Calculated properties

formula & space group & case & experimental value & functional & longitudinal speed of sound in a polycrystal [km/s] & transverse speed of sound in a polycrystal [km/s] & elastic Debye temperature [K] \\
\hline
B2 CoAl & Pm-3m & P = 3 GPa & CoAl (Pm-3m) at ambient pressure: Debye temperature = 630 K (calorimetric, adiabatic low-temperature calorimetry) & PET-OMAD-S (machine-learned potential) & 7.404 & 4.320 & 640.3 \\
CsCl-type YAu & - & - & - & PET-OMAD-S (machine-learned potential) & 3.563 & 1.799 & 213.3 \\
C15 ZrMo$_{2}$ & Fd-3m & - & longitudinal speed of sound = 5733 m/s, or 5.733 km/s (C15 Laves, polycrystal, 0.7% porosity, sample contains 5% Mo, pulse-echo ultrasound), transverse speed of sound = 2762 m/s (C15 Laves, polycrystal, sample with 5% Mo, 0.7% porosity, ultrasonic pulse-echo) & PET-OMAD-S (machine-learned potential) & 5.099 & 2.112 & 272.5 \\
bromargyrite (AgBr) & - & - & longitudinal speed of sound = 2.9 km/s, Debye temperature = 140 K (calorimetric) & PET-OMAD-S (machine-learned potential) & 3.044 & 1.172 & 139.4 \\
zinc-blende AlP & F-43m & +2% uniaxial strain along [111] & unstrained AlP (F-43m): Debye temperature = 687 K (300 K) & PBEsol & 7.863 & 4.447 & 536.4 \\
RuAl & P2$_{1}$3 & - & - & PET-OMAD-S (machine-learned potential) & 6.169 & 3.146 & 438.9 \\
ordered CuI$_{0.25}$Cl$_{0.75}$ & P-43m & - & - & GFN1-xTB (tight binding) & 4.146 & 1.787 & 211.7 \\
half-Heusler ScAuSn & F-43m & - & - & PET-OMAD-S (machine-learned potential) & 4.101 & 2.195 & 260.5 \\
CdO & Fm-3m & at 8 GPa & CdO (cubic, Fm-3m) at ambient pressure: Debye temperature = 415 K & PET-OMAD-S (machine-learned potential) & 5.412 & 2.526 & 366.7 \\
zincblende ZnSe & F-43m & biaxially strained by +1% in the (001) plane & unstrained ZnSe (F-43m): longitudinal speed of sound = 4.37 km/s, transverse speed of sound = 2.46 km/s, Debye temperature = 271 K & PBEsol & 4.367 & 2.319 & 273.4 \\
Ca$_{3}$NSb & Pm-3m & -0.8% strain applied along the [001] axis & - & PBEsol & 5.940 & 3.746 & 437.7 \\
RuSe$_{2}$ & Pa-3 & P = 4.5 GPa & - & PET-OMAD-S (machine-learned potential) & 6.040 & 3.551 & 458.0 \\
B2 MgTl & Pm-3m & - & - & PET-OMAD-S (machine-learned potential) & 2.543 & 1.138 & 133.4 \\
CsCl-type TiRu & - & P = 9 GPa & - & PET-OMAD-S (machine-learned potential) & 6.629 & 3.583 & 499.4 \\
CdPb3F8 & Pm-3m & - & - & PBEsol & 3.913 & 1.808 & 240.9 \\
Heusler ScCu2Ga & Fm-3m & - & - & PET-OMAD-S (machine-learned potential) & 4.689 & 2.232 & 308.8 \\
antiperovskite Ti$_{3}$InN & - & - & - & PET-OMAD-S (machine-learned potential) & 5.739 & 2.703 & 373.2 \\
B3 AlAs & - & - & longitudinal speed of sound = 5.7 km/s (approximate, derived from GaAs/AlAs superlattice line frequencies with elastic model, along growth axis, Raman folded acoustic phonons), Debye temperature = 417 K (sphalerite) & PBEsol & 5.821 & 3.271 & 381.4 \\
B2 RhY & Pm-3m & - & - & PBEsol & 4.572 & 2.142 & 267.4 \\
ZnSiN2 & P3m1 & -2% biaxial strain in the (0001) plane & - & PBEsol & 8.257 & 4.451 & 684.4 \\
zinc-blende InP & F-43m & -1.5% biaxial strain in the (001) plane & unstrained InP (F-43m): longitudinal speed of sound = 5.13 km/s, transverse speed of sound = 3.1 km/s, Debye temperature = 321 K & PBEsol & 4.845 & 2.569 & 292.1 \\
Lu$_{2}$VPO$_{8}$ & I-4m2 & - & - & PBEsol & 6.021 & 3.107 & 451.0 \\
B1 TiC & - & P = 6 GPa & TiC (Fm-3m) at ambient pressure: longitudinal speed of sound = 10.12 km/s (ceramic, ultrasonic pulse-echo), transverse speed of sound = 6.1 km/s (ceramic, 96% dense, pulse-echo ultrasonic), Debye temperature = 940 K (from elastic constants, per gram-atom of alloy) & PET-OMAD-S (machine-learned potential) & 9.821 & 5.471 & 850.6 \\
C & Fd-3m & at 6 GPa & C (Fd-3m) at ambient pressure: Debye temperature = 2230 K (compiled low-temperature limit); C (diamond, Fd-3m) at ambient pressure: longitudinal speed of sound = 18.21 km/s (derived from measured elastic constants), transverse speed of sound = 12.8 km/s & PET-OMAD-S (machine-learned potential) & 17.39 & 11.56 & 2127 \\